With DFT-HSE06, we obtain for Sr₃BaSb₂O (I4mm) a calculated smallest direct gap of 1.34 eV and a calculated Eg^SOC of 1.13 eV.
With DFT-HSE06, we obtain for TlPrTe4 (P4/nbm) (remark: 4f levels left out) a calculated smallest direct gap of 1.63 eV and a calculated Eg^SOC of 0.56 eV.
Calculations on Al₂MnSi (P2₁/c) with DFT-r2SCAN yield a calculated smallest direct gap of 0.65 eV.
Calculations on V₃InO₉ (C2/c) with DFT-HSE06 yield a calculated smallest direct gap of 4.36 eV, a theoretical density of 3.09 g/cm^3 and an energy above the convex hull of competing phases of -29 meV atom⁻¹.
With DFT-HSE06, we obtain for ScAl3N4 (Cm) a calculated smallest direct gap of 5.10 eV, a theoretical density of 3.34 g/cm^3 and an energy above the convex hull of competing phases of 156 meV atom⁻¹.
Calculations on delta-UO₃ with r²SCAN+U yield a calculated smallest direct gap of 2.30 eV. Experiment gives UO3 (P21) a band gap of 2.17 eV (experimental value quoted from Idriss).
Calculations on SnTiO₄ (Cmmm) with DFT-HSE06 yield a calculated smallest direct gap of 3.47 eV, a calculated Eg^SOC of 3.47 eV, a theoretical density of 5.72 g/cm^3 and an energy above the convex hull of competing phases of 34 meV atom⁻¹.
Calculations on CrCuAs₂S₆ (P2₁/c) with DFT-HSE06 yield a calculated smallest direct gap of 1.95 eV.
With DFT-HSE06, we obtain for Cu2GaBSe4 (I-4) a calculated smallest direct gap of 2.11 eV and a calculated Eg^SOC of 2.04 eV.
With HSE06+D3, we obtain for chalcopyrite GaSb₀.₅As₀.₅ a calculated smallest direct gap of 1.28 eV, a theoretical density of 5.65 g/cm^3 and an energy above the convex hull of competing phases of 17 meV atom⁻¹. Experimentally, GaSb0.5As0.5 (alloy, F-43m) has a band gap of 0.81 eV.
With DFT-HSE06, we obtain for SnCa₂O₄ (Pbam) a calculated smallest direct gap of 4.57 eV. When it is measured, the band gap is 5.05 eV.
Calculations on Pb₃B₂O₆ (C2/m) with DFT-HSE06 yield a calculated smallest direct gap of 3.95 eV.
With DFT-HSE06, we obtain for Sc₂GeO₅ (C2/c) a calculated smallest direct gap of 6.11 eV and a calculated Eg^SOC of 6.11 eV.
With r²SCAN+rVV10, we obtain for C₆N₁₆ (P6₃/m) a calculated smallest direct gap of 2.93 eV.
Calculations on SnCdSbAs (Cc) with DFT-HSE06 yield a calculated smallest direct gap of 0.17 eV and a calculated Eg^SOC of 0.00 eV.
Calculations on Sr4Zr4O11 (Pm) with DFT-HSE06 yield a calculated smallest direct gap of 0.83 eV and a calculated Eg^SOC of 0.73 eV.
Calculations on ordered CuAlTe₁.₅S₀.₅ (C2) with DFT-HSE06 yield a calculated smallest direct gap of 2.05 eV and a calculated Eg^SOC of 1.92 eV.
With DFT-HSE06, we obtain for V₂TmK₃O₈ (P3̄m1) (remark: 4f levels left out) a calculated smallest direct gap of 5.09 eV.
With r²SCAN+rVV10, we obtain for GaAs a calculated smallest direct gap of 1.03 eV. As measured, it has a band gap of 1.43 eV (sphalerite, at Γ).
Calculations on V₄Zn₂O₉ (P1̄) with r²SCAN+U+rVV10 yield a calculated smallest direct gap of 0.20 eV.
Calculations on Ga₂BeS₄ (I4̄2m) with DFT-HSE06 yield a calculated smallest direct gap of 3.43 eV.
With DFT-HSE06, we obtain for Cu₃Gd₃Sb₄ (I4̄3d) a calculated smallest direct gap of 0.52 eV.
Calculations on Pd₂Se₃ (Pmmn) with DFT-r2SCAN yield a calculated smallest direct gap of 0.60 eV.
With DFT-HSE06, we obtain for AuYO₂ (P6₃/mmc) a calculated smallest direct gap of 3.65 eV, a calculated Eg^SOC of 3.35 eV and a theoretical density of 8.01 g/cm^3.
With DFT-HSE06, we obtain for ordered ZnGeAs₁.₅P₀.₅ (C2) a calculated smallest direct gap of 1.35 eV.
Calculations on Nb₃NaO₈ (Ibam) with DFT-HSE06 yield a calculated smallest direct gap of 3.85 eV.
With DFT-HSE06, we obtain for BiScSe3 (P21/m) a calculated smallest direct gap of 1.90 eV and a calculated Eg^SOC of 0.81 eV.
With DFT-HSE06, we obtain for TbLiRb₂Cl₆ (Fm3̄m) (remark: 4f levels left out) a calculated smallest direct gap of 6.39 eV.
Calculations on GaNaSe₂ (Pna2₁) with DFT-HSE06 yield a calculated smallest direct gap of 2.92 eV and a calculated Eg^SOC of 2.80 eV.
Calculations on orthorhombic MgLiN with DFT-HSE06 yield a calculated smallest direct gap of 3.49 eV. In the lab, MgLiN (alloy, Fm-3m) shows a band gap of 3.3 eV.
With DFT-HSE06, we obtain for tetragonal BaO2 (I4/mmm) a calculated smallest direct gap of 3.84 eV and a calculated Eg^SOC of 3.83 eV.
With DFT-HSE06, we obtain for GdNa₃I₂Br₄ (C2) a calculated smallest direct gap of 4.37 eV.